iron palladium (space group R-3m, No. 166); EAM (force field); Hill shear modulus 52.84 GPa; Hill-averaged Young's modulus 143.8 GPa; C11 269.6 GPa; C12 135.7 GPa; C13 113.7 GPa; C33 282.3 GPa
LiBiSi2O6 (space group R3, No. 146); DFT (PBEsol); CBM effective mass 0.32 mₑ
HfW3C2N2 (space group R-3m, No. 166); DFT (PBEsol); incompressibility 339 GPa
Sc3Sn3Si2 (space group P-62m), +1.8% shear strain between [1-100] and [11-20]; DFT (PBEsol); electronic DOS in a window of about ±0.2 eV centered on the Fermi energy 0.561 states/eV per atom; strain-induced change in total energy -0.339 meV per atom; shear stress τ -0.135 GPa
Cs2TeO4 (space group I4/mmm); SevenNet-0 (machine-learned potential) (remark: doubtful: it relaxed to a cell whose proportions differ from the given one's by over 8%); volume 21.0 Å³/atom
La3LuBiSb3 (space group Amm2), -0.75% biaxial strain in the (001) plane; BEEF-vdW; electronic DOS in a window of about ±0.2 eV centered on the Fermi energy 0.128 states/eV per atom
TiSn2Pt2Se10 (space group P3m1, No. 156); r2SCAN+rVV10; lattice parameter along the a axis 3.742 Å; lattice parameter c 29.05 Å; mass density 6.907 g/cm3; mean nearest-neighbour distance 2.603 Å; shortest Sn–neighbor distance in the first coordination shell 2.690 Å; distance from tin to the furthest atom in its first coordination sphere 2.696 Å
orthorhombic yttrium orthochromite, +0.8% uniaxial strain along [100]; hybrid DFT (HSE06) (remark: not the ground state); calculated band gap 4.04 eV
Sr3Ir (space group P6322, No. 182); MACE-MPA-0 (machine-learned potential); C44 13.61 GPa; Poisson's ratio (Voigt–Reuss–Hill average) 0.292; polycrystalline longitudinal sound velocity 2.906 km/s; aggregate shear-wave velocity VS 1.575 km/s; Debye temperature derived from elastic moduli 151.6 K
Y2TiIr3 (space group P4/mmm, No. 123); DFT (r2SCAN); ΔEf -0.90 eV per atom
Nb3Ru2Mo4 (space group P-3m1, No. 164); DFT (r2SCAN); Poisson's ratio (Voigt–Reuss–Hill average) 0.327; polycrystalline longitudinal sound velocity 6.097 km/s; aggregate shear-wave velocity VS 3.095 km/s; Debye temperature derived from elastic moduli 411.1 K
hexagonal caesium nickel fluoride (space group P63/mmc, No. 194), no spin; r2SCAN+rVV10; calculated band gap 0.00 eV
Pb3Ge7 (space group I-4m2, No. 119), on the lattice of Sn3Ge7; DFT (r2SCAN); mean nearest-neighbour distance 2.545 Å; mean bond length between the Pb site and its 4 nearest neighbours 2.806 Å
CaPbMo2O8 (space group I-4, No. 82); hybrid DFT (HSE06); volume 14.2 Å³/atom
Cu2V2Se3S3 (space group Pm, No. 6); r2SCAN+D3(BJ); shortest S–neighbor distance in the first coordination shell 2.296 Å; distance from sulfur to the furthest atom in its first coordination sphere 2.390 Å
C4H4Cl2 (space group P-1, No. 2), at 4.5 GPa; PBEsol+D3 (remark: doubtful); hole effective mass (harmonic mean over directions) 1.921 mₑ
Pd5P (space group Cmme, No. 67); MACE-MPA-0 (machine-learned potential) (remark: without LO-TO splitting); highest Γ-point phonon frequency 245 cm-1
RbAlS2 (space group Ama2); DFT (LDA); volume 28.8 Å³/atom
Pb4Te3Se (space group Pm-3m, No. 221); hybrid DFT (HSE06); ΔEf -0.48 eV per atom
CrB-type zirconium monosilicide; r2SCAN+SOC; calculated band gap 0.00 eV [experiment: ZrSi (phase not stated): band gap 0 eV (metallic, no gap)]
ScVNO (space group P4/mmm, No. 123); DFT (PBEsol); volume 10.1 Å³/atom
La2Au6Tl (space group P-3m1, No. 164); r2SCAN+rVV10+SOC; electronic DOS in a window of about ±0.2 eV centered on the Fermi energy 0.431 states/eV per atom
Ag2CoSiTe4 (space group I-42m, No. 121), +2.4% biaxial strain in the (001) plane, other dimensions held; hybrid DFT (HSE06); largest on-site spin moment 2.542 μ_B
Ti6CrSb2 (space group Amm2, No. 38); r2SCAN-L (remark: doubtful: the average over energy may be far from the value at the Fermi level itself, and can even change the other way); electronic DOS in a window of about ±0.2 eV centered on the Fermi energy 1.075 states/eV per atom
NaHg (space group Cmcm), at 1 GPa; DFT (PBEsol); electronic DOS in a window of about ±0.4 eV centered on the Fermi energy 0.369 states/eV per atom
Ag3LaGa2O6 (space group C2/m, No. 12); hybrid DFT (HSE06); lattice parameter along the a axis 5.579 Å; cell length b 9.685 Å; lattice parameter c 6.494 Å; mass density 6.882 g/cm3; mean nearest-neighbour distance 2.070 Å; lattice angle β of the conventional cell 106.3 °
NaCl-type gallium(III) antimonide; RPA@r2SCAN; ΔEf 0.04 eV per atom [experiment: GaSb (F-43m): formation enthalpy -43.9 kJ/mol (298 K)]
rock-salt potassium bromide (space group Fm-3m, No. 225); DD-RSH-CAM; calculated band gap 7.64 eV [experiment: band gap 7.4 eV]
Mg2AlSbN4 (space group Pmn21); hybrid DFT (HSE06); lattice parameter along the a axis 6.483 Å; cell length b 5.838 Å; lattice parameter c 5.276 Å; mass density 4.214 g/cm3; mean nearest-neighbour distance 1.946 Å; shortest Mg–neighbor distance in the first coordination shell 2.056 Å
SiGeO4 (space group Cmmm); GW (G₀W₀@PBE); calculated band gap 5.70 eV
Ga4NAs2Sb (space group R3m); DFT (r2SCAN); volume 21.3 Å³/atom
PbWO4 (space group I41/amd); hybrid DFT (HSE06); calculated minimum direct band gap 4.881 eV; Hill shear modulus 17.89 GPa; Hill-averaged Young's modulus 49.23 GPa; C11 108.1 GPa; C12 28.85 GPa; C13 49.11 GPa [experiment: PbWO4 (I41/a): optical gap 3.8 eV (Urbach fit of room-temperature absorption edge)]